Computed values

According to HSE06, a free-standing 2D crystal of SnMgSSe (+2.25% in-plane biaxial strain) has a calculated energy gap of 1.94 eV. At the LDA level, AgPdSn (#216) (fixed AgAuSn cell) shows a calculated energy gap of 0.00 eV. According to N12-SX, Sr4Ca2SnGeS8 (C2/m) has a calculated energy gap of 2.61 eV. As measured, Sn0.25Ge0.75S (Pnma) has a band gap of 1.4 eV (nanostructure, diffuse reflectance). According to HSE06, ordered Sn0.25Ge0.75S (#47) has a calculated energy gap of 0.00 eV. According to EV93, FeCoAl (#194) has a calculated energy gap of 0.00 eV. At the LDA level, Fr2NaLiSe2 (#115) (fixed Fr2NaLiTe2 cell) shows a calculated energy gap of 1.26 eV. At the M06-SX level, SrSn3Ti4O12 (Amm2) shows a calculated energy gap of 2.81 eV. At the HSE06 level, Al5Sc3 (Cmmm) shows a calculated energy gap of 0.00 eV. According to HSE06, Ta5VPt2 (#115) (FM state) has a calculated energy gap of 0.00 eV. According to r2SCAN, TaMoAsP (Imm2) (+0.75% uniaxial strain along [100]) has a calculated energy gap of 0.00 eV. According to HISS, LaW2SiGeC (P4mm) has a calculated energy gap of 0.00 eV. According to PBEsol+DMFT, 2H delafossite CuAlO2 (under biaxial strain of +0.5% in the (10-10) plane) has a calculated energy gap of 3.96 eV.